| Compound | Symmetry | System | Method | Remark | Result | experiment |
|---|---|---|---|---|---|---|
| TiSnS4 | I-4 | +1.5% uniaxial strain along [001] | PBEsol | - | E_strain 0.382 meV atom⁻¹; axial stress under uniaxial loading (tensile positive) 0.330 GPa | - |
| FeNi | P-6m2 | - | PBEsol | - | unit-cell edge length a 2.473 Å; cell length c 4.057 Å; mass per unit volume 8.851 g/cm^3; average nearest-neighbour interatomic distance 2.473 Å | FeNi (tetrataenite, P4/mmm): density = 8.275 g/cm³ (calculated from cell) |
| MgPd3 | Cmmm | uniaxial strain ε = -1.2% along [001] | PBE | - | unit-cell edge length a 5.728 Å; unit-cell parameter b 7.462 Å; cell length c 2.912 Å; mass per unit volume 9.167 g/cm^3; average nearest-neighbour interatomic distance 2.766 Å; shortest Mg–neighbor distance in the first coordination shell 2.766 Å | - |
| GeN8Si4Ti | I-4 | - | GFN1-xTB (tight binding) | without LO-TO splitting | top zone-centre optical mode 799 1/cm | - |
| BeCd3S2Se2 | P3m1 | - | PW91 | - | electron band mass 0.13 m0 | - |
| Mo2P4TaW | Pmm2 | - | PBE | - | unit-cell edge length a 3.224 Å; unit-cell parameter b 3.264 Å; cell length c 11.34 Å; mass per unit volume 9.474 g/cm^3; average nearest-neighbour interatomic distance 2.475 Å | - |
| PtAg | P-6m2 | - | MACE-MPA-0 (machine-learned potential) | - | mean atomic volume 16.5 A^3/atom | - |
| Cd3PbS2Se2 | Cm | +2% (100) biaxial strain, out-of-plane dimension fixed | PBEsol | - | average nearest-neighbour interatomic distance 2.640 Å; shortest Se–neighbor distance in the first coordination shell 2.653 Å; distance from Se to its farthest first-shell neighbor 2.930 Å | - |
| AsNiSe | P213 | - | LDA | - | DOS near E_F (about ±0.4 eV) 0.494 states/eV per atom | - |
| AlCo4CuSe8 | F-43m | uniaxial strain ε = -1% along [111] | PBE | - | unit-cell edge length a 10.12 Å; mass per unit volume 6.135 g/cm^3; average nearest-neighbour interatomic distance 2.391 Å; shortest Co–neighbor distance in the first coordination shell 2.360 Å; distance from Co to its farthest first-shell neighbor 2.436 Å; ⟨ε_⊥⟩ 0.277 % | - |
| Cd3MgTe6Zn2 | P3m1 | +2% (0001) biaxial strain, out-of-plane dimension fixed | PBEsol | - | average of the two in-plane principal stresses (tension taken as positive) 1.779 GPa | - |
| CHfNTi | Cm | uniaxial strain ε = +0.75% along [010] | PBEsol | - | DOS near E_F (about ±0.4 eV) 0.285 states/eV per atom; E_strain 0.840 meV atom⁻¹; axial stress under uniaxial loading (tensile positive) 3.474 GPa | - |
| BrMoTe4 | P-1 | under an applied pressure of 4 GPa | PBE+D3(BJ) | - | orientationally averaged effective hole mass (harmonic average) 0.415 m0 | - |
| MoO8V2 | - | atomically thin sheet, uniaxial ε = -0.5% along the shortest lattice translation | PBE | doubtful | ionization energy 8.42 eV | - |
| ordered Ta0.25Nb0.75N | P-6m2 | (0001) in-plane biaxial strain of +1.5% | PBE | - | ε_⊥ (normal to the (0001) plane) -0.497 % | - |
| Nb4Pt3P8 | P-4m2 | - | r2SCAN | - | calculated E_gap 0.00 eV | - |
| Cl4CuGa | P2/m | - | PBEsol+D3(BJ) | doubtful | orientationally averaged effective hole mass (harmonic average) 4.843 m0 | - |
| CoNi2Pd | I4/mmm | - | EAM (force field) | - | mean atomic volume 12.1 A^3/atom | - |
| CdSc | Pm-3m | cell parameters taken from ScAg | PBE | - | calculated E_gap 0.00 eV | - |
| ordered GaP0.5As0.5 | P3m1 | - | MACE-MPA-0 (machine-learned potential) | - | mean atomic volume 22.3 A^3/atom | - |
| GaNbO6Pb2 | P4/mmm | - | PBEsol | doubtful | mean clamped-ion dielectric constant 7.263 | - |
| ordered Sc0.625Al0.375N | R-3m | under an applied pressure of 4 GPa | r2SCAN+rVV10 | - | orientationally averaged effective hole mass (harmonic average) 0.445 m0 | - |
| rock salt SeSn | Fm-3m | (110) in-plane biaxial strain of +1.2% | PET-OMat-S (machine-learned potential) | - | E_strain 2.069 meV atom⁻¹; average of the two in-plane principal stresses (tension taken as positive) 0.955 GPa | - |
| epsilon-H2Zr | - | - | MACE-MPA-0 (machine-learned potential) | doubtful: it relaxed to a cell whose proportions differ from the given one's by over 8% | lowest Γ-point phonon frequency excluding acoustic modes (imaginary reported as negative) 962.0 1/cm | - |
| 2H-AlCuO2 | P63/mmc | under an applied pressure of 15 GPa | PBE+D3 | - | mean atomic volume 9.3 A^3/atom | AlCuO2 (P63/mmc) at ambient pressure: volume = 9.99 Å³/atom (diffraction) |
| CdHgSeTe | P3m1 | - | PBE | - | Voigt–Reuss–Hill shear modulus 13.02 GPa; polycrystalline Young's modulus (Hill) 35.07 GPa; elastic tensor component C11 57.15 GPa; elastic tensor component C12 32.44 GPa; elastic tensor component C13 24.92 GPa; elastic tensor component C33 65.42 GPa | - |
| 1T-Se2Ta | - | (0001) in-plane biaxial strain of -2.25% | LDA | without LO-TO splitting | top zone-centre optical mode 280 1/cm | - |
| As2Sc2Se2Zr | Pmmm | (010) in-plane biaxial strain of +1.5% | PBEsol | - | mean atomic volume 22.5 A^3/atom | - |
| CsCu2Br3 | Cmcm | - | PBE+D3 | doubtful: it relaxed to a cell whose proportions differ from the given one's by over 8% | mean atomic volume 29.3 A^3/atom | volume = 29.52 Å³/atom (diffraction) |
| C2Ge2PbSi3 | R3m | - | PET-OMat-S (machine-learned potential) | doubtful: it includes the strain energy of another functional's geometry | ΔE_f 0.23 eV per atom | - |
| SSeSr | Cc | - | LDA | - | electron band mass 0.20 m0 | - |
| ordered Ga1.5Al0.5O3 | Cm | - | MACE-MPA-0+D3(BJ) (machine-learned potential) | - | ΔE_f -2.38 eV per atom | - |